DFT (PBEsol) predicts that rock-salt zinc oxide has a cell volume per atom of 9.8 Å³ per atom. Measurements on ZnO (P63mc) find a volume of 11.80 Å³/atom (diffraction).

DFT (PBEsol) predicts that Ru4CuAg3 [R-3m] has a cell volume per atom of 14.3 Å³ per atom.

PBE+D3(BJ) predicts that Bi4S3Te3 [C2/m] has a cell volume per atom of 29.7 Å³ per atom.

PET-OMAD-S (machine-learned potential) gives Mg2STe [P-6m2] a cell volume per atom of 21.6 Å³ per atom.